{"compound": "NaSrCu2F7", "space_group": "C2/c", "method": "r2SCAN", "cell volume per atom [Å3/atom]": 13.1}
{"compound": "CsCr3OS4", "space_group": "C2/m", "method": "r2SCAN", "density ρ [g/cm3]": 3.79, "atomization energy per atom [eV per atom]": 4.21}
{"compound": "LaBi3O2Se4", "space_group": "R3m", "method": "HSE06+D3", "calculated band gap [eV]": 1.26}
{"compound": "NiIrTaTe2", "space_group": "Pnma", "method": "r²SCAN+rVV10", "magnetic moment [μ_B/atom]": 0.00}
{"compound": "Mn2TiTaO6", "space_group": "R3", "method": "r2SCAN", "calculated band gap [eV]": 0.72}
{"compound": "HgC4F6", "space_group": "P-1", "method": "r²SCAN+D4", "calculated band gap [eV]": 4.01}
{"compound": "Zr3S4", "space_group": "Pm-3m", "method": "r²SCAN+rVV10", "cell volume per atom [Å3/atom]": 19.6}
{"compound": "wurtzite ZnO", "space_group": "P63mc", "method": "PBE", "cell volume per atom [Å3/atom]": 12.3, "measured": "volume 11.80 Å³/atom (diffraction)"}
{"compound": "alpha-LiGaO2", "space_group": "R-3m", "method": "HSE06", "calculated direct band gap [eV]": 6.13, "measured": "LiGaO2 (orthorhombic, Pna21): band gap 5.6 eV"}
{"compound": "YAg2BiSe4", "space_group": "P3m1", "method": "r²SCAN+rVV10", "density ρ [g/cm3]": 6.47, "energy relative to competing phases [meV atom⁻¹]": 35, "atomization energy per atom [eV per atom]": 3.85}
{"compound": "Co3AsO6", "space_group": "R3", "method": "r²SCAN+U", "E_form [eV per atom]": -1.36}
{"compound": "CuMn2O4", "space_group": "R-3m", "method": "r2SCAN", "cell volume per atom [Å3/atom]": 10.2, "measured": "CuMn2O4 (Fd-3m): volume 10.25 Å³/atom (diffraction)"}
{"compound": "defect chalcopyrite CdIn2Te4", "space_group": "I-4", "method": "PBE", "E_form [eV per atom]": -0.38}
{"compound": "Eu2SiO4", "space_group": "P21", "method": "r2SCAN", "maximum local magnetic moment [Bohr magnetons]": 6.77, "magnetic polarization J [T]": 1.59, "ferromagnetic stabilization energy relative to the lowest competing magnetic order [meV per magnetic atom]": 4, "measured": "Eu2SiO4 (P21/c): ordered moment 6.36 μB (for Eu, saturation magnetization per Eu ion); Eu2SiO4 (orthorhombic, Pnma): saturation moment per atom 1.71 μB (powder, 0 K)"}
{"compound": "CoPO4", "space_group": "P3121", "method": "r2SCAN", "magnetic moment [μ_B/atom]": 0.00}
{"compound": "BaMg(SO4)2", "space_group": "P-3", "method": "r2SCAN", "cell volume per atom [Å3/atom]": 13.5}
{"compound": "Li2Tl2GeTe4", "space_group": "Fmm2", "method": "HSE06", "calculated band gap [eV]": 0.98}
{"compound": "Cs2NaIrF6", "space_group": "Fm-3m", "method": "r2SCAN", "r2SCAN electronic dielectric constant": 2.50}
{"compound": "KNiCoS2", "space_group": "I-4m2", "method": "r2SCAN", "cell volume per atom [Å3/atom]": 18.4}
{"compound": "HgAu2(CN)4", "space_group": "C2/m", "method": "r²SCAN+rVV10", "E_form [eV per atom]": 0.50}
{"compound": "CrReO4", "space_group": "C2/m", "method": "r²SCAN+rVV10", "density ρ [g/cm3]": 8.24, "energy relative to competing phases [meV atom⁻¹]": -13, "atomization energy per atom [eV per atom]": 5.92, "density of states at the Fermi energy [per eV per atom]": 0.10}
{"compound": "NbMoTe3I", "space_group": "P3m1", "method": "HSE06", "calculated direct band gap [eV]": 0.67}
{"compound": "GdPd2Pt2", "space_group": "Cmmm", "method": "r2SCAN", "maximum local magnetic moment [Bohr magnetons]": 7.00, "magnetic polarization J [T]": 0.96, "unsigned degree of spin polarisation at EF [%]": 4, "ferromagnetic stabilization energy relative to the lowest competing magnetic order [meV per magnetic atom]": 0.0}
{"compound": "LiCuCoF6", "space_group": "Pc", "method": "r2SCAN", "maximum local magnetic moment [Bohr magnetons]": 2.97, "magnetic polarization J [T]": 0.00, "ferromagnetic stabilization energy relative to the lowest competing magnetic order [meV per magnetic atom]": -21.9}
{"compound": "NaAlTe2", "space_group": "P3121", "method": "HSEsol", "E_form [eV per atom]": -0.74}
{"compound": "TlInCr2O8", "space_group": "C2/m", "method": "r2SCAN", "density ρ [g/cm3]": 4.63, "energy relative to competing phases [meV atom⁻¹]": -46, "atomization energy per atom [eV per atom]": 4.60}
{"compound": "AgPaSe3", "space_group": "Cmcm", "method": "r²SCAN+D4", "reaction energy for loss of selenium as a solid [eV per atom]": 0.58}
{"compound": "GdScSb", "space_group": "P4/nmm", "method": "PBE", "cell volume per atom [Å3/atom]": 26.4}
{"compound": "K2BiScTe4", "space_group": "R-3m", "method": "DD-r²SCANH with spin-orbit coupling", "calculated band gap [eV]": 1.03}
{"compound": "HgNiMn2Se4", "space_group": "Pmn21", "method": "r2SCAN", "maximum local magnetic moment [Bohr magnetons]": 4.25, "magnetic polarization J [T]": 0.47, "unsigned degree of spin polarisation at EF [%]": 100, "ferromagnetic stabilization energy relative to the lowest competing magnetic order [meV per magnetic atom]": 21}
{"compound": "Ti2VC3", "space_group": "I4/mmm", "method": "PBE", "E_form [eV per atom]": -0.69}
{"compound": "NbVSe4", "space_group": "P-6m2", "method": "r2SCAN", "cell volume per atom [Å3/atom]": 22.5}